When ScAg2 [I4/mmm] is calculated with DFT (r2SCAN), the density of states within about 0.2 eV of the Fermi level is 0.371 states/eV per atom and the mean Fermi velocity is 5.517 10⁵ m/s. When BInN2 [I-42d] is calculated with DFT (LDA) (remark: doubtful), the hole mass (harmonic mean over directions) is 0.886 m_e. When zinc blende ZnS [F-43m] is calculated with WC, the volume is 19.6 Å³/atom. Experimentally, it has a volume of 20.51 Å³/atom (diffraction). When Ba2BeN2 [I4/mmm] is calculated with DFT (r2SCAN) (remark: doubtful), the hole mass (harmonic mean over directions) is 0.882 m_e. When rock salt scandium monoselenide is calculated with DFT-PBEsol, the bulk modulus is 92 GPa. We ran WC on TiWRuC [P-6m2] and found that its theoretical band gap is 0.00 eV. When hcp Li [P63/mmc] (+1.5% uniaxial strain along [0001]) is calculated with DFT-PBEsol, the resistivity times mean free path, ρλ (in the basal plane) is 9.295 10⁻¹⁶ Ω m² and the resistivity times mean free path, ρλ (along c) is 10.35 10⁻¹⁶ Ω m². We ran GW (G0W0 from PBE) on CuPt-ordered GaAlAs2 [R3m] and found that its theoretical smallest direct gap is 1.746 eV. We ran DFT (r2SCAN) on hexagonal trisodium phosphide [P6_3/mmc] ((0001) biaxial strain, ε = +1%) and found that its energy relative to the unstrained cell is 1.008 meV/atom and its mean in-plane stress, positive in tension is 0.717 GPa. We ran Stillinger-Weber (force field) on zinc blende cadmium(II) sulfide [F-43m] (-2.25% (111) biaxial strain, out-of-plane dimension fixed) and found that its energy relative to the unstrained cell is 12.47 meV/atom and its mean in-plane stress, positive in tension is -3.727 GPa. When YAlN2 [P3m1] (at 6 gigapascals) is calculated with HSE06@PBE, the theoretical smallest direct gap is 3.860 eV. When wurtzite zinc(II) oxide (at 2 gigapascals) is calculated with DFT-PBEsol, the lattice constant a is 3.223 Å, the lattice constant c is 5.202 Å, the density is 5.774 g/cm³, the mean distance to the nearest neighbour is 1.965 Å, the shortest distance from Zn to its first shell of neighbours is 1.965 Å and the longest distance from Zn to its first shell of neighbours is 1.972 Å. When ZnO (P63mc) at ambient pressure is measured, a = 3.249 Å. When ZnO (hexagonal (6mm), P63mc) at ambient pressure is measured, the density is 5.68 g/cm³ (single crystal). We ran GW (G0W0 from PBE) on rock salt calcium sulphide [Fm-3m] and found that its theoretical smallest direct gap is 5.012 eV. When CaS (Fm-3m) is measured, the smallest direct gap is 5.34 eV (NaCl structure, 2 K, at X). We ran r2SCAN0 on SnSi3 [Fmm2] (+1% (001) biaxial strain, out-of-plane dimension fixed) and found that its theoretical smallest direct gap is 1.549 eV. When WNbMo2 [P2/m] is calculated with MACE-MPA-0 (machine-learned potential), the formation energy is -0.07 eV/atom. We ran GW (G0W0 from PBE) on zinc blende boron monophosphide [F-43m] (uniaxial [110] strain of -1.5%) and found that its theoretical band gap is 1.74 eV. As measured, unstrained BP (adamantine, F-43m) has a band gap of 2.0 eV (300 K). When smithsonite (ZnCO3) [R-3c] is calculated with DFT-PBEsol, the electron effective mass is 0.67 m_e. We ran DFT-PBEsol on ZnCS3 [R-3c] and found that its volume is 16.7 Å³/atom. We ran DFT-PBEsol on rock salt calcium monotelluride [Fm-3m] (at 1 gigapascals) and found that its lattice constant a is 6.243 Å, its density is 4.578 g/cm³, its mean distance to the nearest neighbour is 3.121 Å, its shortest distance from Ca to its first shell of neighbours is 3.121 Å, its longest distance from Ca to its first shell of neighbours is 3.121 Å and its change in volume is -2.317 %. As measured, CaTe (B1, Fm-3m) at ambient pressure has a density of 4.33 g/cm³. As measured, CaTe (NaCl type, Fm-3m) at ambient pressure has a = 6.36 Å. We ran PET-OMAD-S (machine-learned potential) on titanium [Fm-3m] ((111) biaxial strain, ε = +1.6%) and found that its volume is 17.0 Å³/atom. As measured, unstrained Ti (P63/mmc) has a volume of 17.66 Å³/atom (diffraction). We ran DFT-PBEsol on fcc gold ((110) biaxial strain, ε = +1.5%) and found that its volume is 17.2 Å³/atom. As measured, unstrained Au (Fm-3m) has a volume of 16.88 Å³/atom (293 K, diffraction). We ran DFT-PBEsol on Sr2ZnN2 [I4/mmm] ((001) biaxial strain, ε = +0.75%) and found that its lattice constant a is 3.855 Å, its lattice constant c is 12.67 Å, its density is 4.737 g/cm³, its mean distance to the nearest neighbour is 2.096 Å, its shortest distance from Sr to its first shell of neighbours is 2.504 Å and its longest distance from Sr to its first shell of neighbours is 2.732 Å. When unstrained Sr2ZnN2 (I4/mmm) is measured, a = 3.857, c = 12.935 Å (diffraction). We ran DFT-PBEsol on hexagonal-diamond Ge [P63/mmc] (at 1.5 GPa) and found that its shear modulus (Hill average) is 47.64 GPa, its Young's modulus (Hill average) is 117.6 GPa, its elastic constant C11 is 142.8 GPa, its elastic constant C12 is 43.51 GPa, its elastic constant C13 is 30.89 GPa and its elastic constant C33 is 166.4 GPa. In experiments on Ge (Fd-3m), the Young's modulus is 131.6 GPa (isotropic aggregate from single-crystal elastic constants). In experiments on Ge (Fd-3m) at ambient pressure, the shear modulus is 52 GPa (300 K). When AuCuIn2 [P-3m1] is calculated with DFT (LDA), the resistivity times mean free path, ρλ (in the basal plane) is 8.152 10⁻¹⁶ Ω m² and the resistivity times mean free path, ρλ (along c) is 8.500 10⁻¹⁶ Ω m². When white tin (elemental tin) is calculated with DFT (r2SCAN) (remark: without LO-TO splitting), the highest zone-center phonon is 126 cm-1. In the lab, it shows a highest zone-centre phonon of 132.5 cm⁻¹ (β-Sn, Γ5 mode, neutron scattering). When CuAu-ordered InGaP2 is calculated with DFT-PBEsol, the theoretical band gap is 0.91 eV. In experiments on InGaP2 (phase not stated), the band gap is 1.83 eV (p-type layer in tandem cell). When Ca2TeSe [P4/mmm] is calculated with PET-OMAD-S (machine-learned potential), the transverse speed of sound in a polycrystal is 2.591 km/s and the elastic Debye temperature is 280.8 K. When Ba4SeO3 [Pm-3m] is calculated with DFT-PBE, the hole mass (harmonic mean over directions) is 1.199 m_e, the shear modulus (Hill average) is 30.10 GPa, the Young's modulus (Hill average) is 75.63 GPa, the highest zone-centre vibration of the computed cell is 211.7 cm⁻¹, the Poisson's ratio (Hill average) is 0.257 and the longitudinal speed of sound in a polycrystal is 4.156 km/s. When iron diselenide [Pa-3] is calculated with PET-OMAD-S (machine-learned potential), the volume is 15.3 Å³/atom. Experiment gives FeSe2 (Pnnm) a volume of 16.48 Å³/atom (50 K, diffraction). When TaVC2 [P-6m2] is calculated with PET-MAD-S 1.6 (machine-learned potential), the bulk modulus is 231 GPa. When HfNbCN [I4_1md] (fixed TiNbCN cell) is calculated with DFT-PBEsol, the density of states within about 0.2 eV of the Fermi level is 0.278 states/eV per atom. When lithium fluoride [Fm-3m] (at 3 gigapascals) is calculated with PET-MAD-S 1.6 (machine-learned potential), the volume is 7.7 Å³/atom. As measured, LiF (Fm-3m) at ambient pressure has a volume of 8.17 Å³/atom (diffraction).